Simulation summary

With PBE, we obtain for Pb4O3Br2 (P42/mcm) a ρ of 7.70 g cm⁻³, a formation energy ΔEcp relative to the most competing phases of 55 meV/atom and a cohesive energy of 3.71 eV atom⁻¹.

With PBE+U, we obtain for β-MnNaO2 a magnetic moment of 0.00 μB per atom.

Calculations on IrFeCa3O6 (R-3c, no. 167) with r²SCAN yield a ρ of 5.87 g cm⁻³, a formation energy ΔEcp relative to the most competing phases of 54 meV/atom and a cohesive energy of 5.51 eV atom⁻¹.

With HSE06, we obtain for K4NiO4 (I-4) an atomic volume of 19.1 Å³/atom.

Calculations on ScEuF6 (Fm-3m, no. 225) with r²SCAN yield a ρ of 3.36 g cm⁻³, a formation energy ΔEcp relative to the most competing phases of 69 meV/atom and a cohesive energy of 5.49 eV atom⁻¹.

With r²SCAN, we obtain for OsAsTe (P21) a computed bandgap of 1.15 eV.

Calculations on InCa2RbBr6 (P2_1/m, no. 11) with HSE06 yield a computed Eg^dir of 4.42 eV.

Calculations on CeOF2 (Pnma) with the learned potential PET-OMATPES, at its own relaxed structure and not DFT's yield a mean atomic volume of the MLFF-optimized structure of 13.48 Å³/atom, a formation energy from a machine learning potential at its own optimized geometries of -3.873 eV atom⁻¹ and a ΔE_MLIP vs. competing phases (all phases MLIP-relaxed) of 32 meV/atom.

Calculations on Ti2PSe2 (R-3m) with r2SCAN+rVV10 yield an atomic volume of 19.1 Å³/atom.

With DD-r2SCANH, we obtain for Li2SiP2 (Cc, no. 9) a computed bandgap of 2.65 eV.

Calculations on TaNbN2 (I-42m) with PBEsol yield an atomic volume of 10.5 Å³/atom.

With r²SCAN, we obtain for Li3PO4 (Pnma, no. 62) an atomic volume of 9.8 Å³/atom. When Li3PO4 (Pnma) is measured, the volume is 9.83 Å³/atom (diffraction).

With GW (G₀W₀@r2SCAN), we obtain for Mg3NF3 (Pm-3m, no. 221) a computed bandgap of 7.12 eV.

With PBEsol, we obtain for SrMn2O4 (Ama2) a computed Eg^dir of 1.24 eV.

With r²SCAN, we obtain for C15 CaAl2 (Fd-3m) a ρ of 2.46 g cm⁻³, a formation energy ΔEcp relative to the most competing phases of -31 meV/atom, a cohesive energy of 3.45 eV atom⁻¹ and a density of states at the Fermi level of 0.41 per eV per atom. Measurements on it find a density of 2.405 g/cm³ (X-ray density).

With r2SCAN+rVV10, we obtain for K3Sn5Cl3F10 (Cmcm) an exfoliation energy (E_exf) of 17.1 meV/Å², an IP of the freestanding monolayer of 5.67 eV, an areal magnetization of an isolated monolayer of 0 μB per nm², a computed monolayer Eg,dir − Eg of 0.29 eV and a computed bandgap difference ΔEg (isolated layer minus bulk crystal) of 0.26 eV.

Calculations on GaLu3O6 (P2_1/c, no. 14) with PBE yield an atomic volume of 12.3 Å³/atom.

With r2SCAN+U, we obtain for GaNiNaF6 (P312, no. 149) a ΔEf of -2.77 eV atom⁻¹.

With HSE06, we obtain for InTlRb2H4 (Pmmn, no. 59) a computed Eg^dir of 1.02 eV, a computed E_gap with SO coupling of 1.08 eV, a ρ of 4.20 g cm⁻³ and a formation energy ΔEcp relative to the most competing phases of 26 meV/atom.

Calculations on Ir3W (Pm-3m, no. 221) with PBE yield a ρ of 21.38 g cm⁻³, a formation energy ΔEcp relative to the most competing phases of 74 meV/atom, a cohesive energy of 7.88 eV atom⁻¹ and a density of states at the Fermi level of 0.70 per eV per atom.

Calculations on Zr5InPb3 (P63/mcm) with r²SCAN yield a magnetic moment of 0.00 μB per atom.

With r2SCAN+rVV10, we obtain for GeAs2 (Pbam, no. 55) an atomic volume of 24.0 Å³/atom.

With r²SCAN, we obtain for Ni2HfMgH6 (Amm2, no. 38) an atomic volume of 7.7 Å³/atom.

With r2SCAN+rVV10, we obtain for Mn2Lu2Se5 (C2/m, no. 12) a ρ of 6.18 g cm⁻³, a formation energy ΔEcp relative to the most competing phases of 42 meV/atom and a cohesive energy of 4.83 eV atom⁻¹.